* MnGa2S4 (manganese gallium sulfide) in C2/c, no. 15: DFT-r2SCAN average volume per atom 21.0 Å3/atom; vs observed: volume = 20.77 Å³/atom (diffraction)
* BCl2CsF4Pb in P-4m2, no. 115: DFT-r2SCAN average volume per atom 22.2 Å3/atom
* TiNiIr in P63/mmc: DFT-r2SCAN average volume per atom 13.2 Å3/atom
* Ba2Sn in Pnma, no. 62: DFT-r2SCAN average volume per atom 44.4 Å3/atom
* Ni2P2Y in P4/nmm, no. 129: DFT-r2SCAN average volume per atom 14.2 Å3/atom
* LiS4ScTe in Imma, no. 74: DFT-r2SCAN average volume per atom 22.4 Å3/atom
* NbVGaC in P-3m1: DFT-r2SCAN average volume per atom 13.2 Å3/atom
* BiCaCl6Cs in P312, no. 149: r2SCAN+rVV10 average volume per atom 36.0 Å3/atom
* AlCu2Sr in P6_3/mmc, no. 194: DFT-r2SCAN average volume per atom 21.1 Å3/atom
* NaCaAlF6·H2O in P21/c: DFT-r2SCAN average volume per atom 10.2 Å3/atom; vs observed: volume = 10.29 Å³/atom (diffraction)
* Sr3CaCu2 in C2/m: DFT-r2SCAN average volume per atom 36.6 Å3/atom
* BaCu6La2 in P6/mmm, no. 191: DFT-r2SCAN average volume per atom 21.7 Å3/atom
* C13H22N2O2 in P-1, no. 2: r2SCAN+rVV10 average volume per atom 7.8 Å3/atom
* CaIr2Zr in P4/mmm, no. 123: DFT-r2SCAN average volume per atom 18.8 Å3/atom
* KPrSe4Si in P2_1, no. 4: r2SCAN+rVV10 average volume per atom 28.5 Å3/atom
* B2Br15Tb10 in P-1, no. 2: r2SCAN+rVV10 average volume per atom 28.0 Å3/atom; vs observed: volume = 28.30 Å³/atom (diffraction)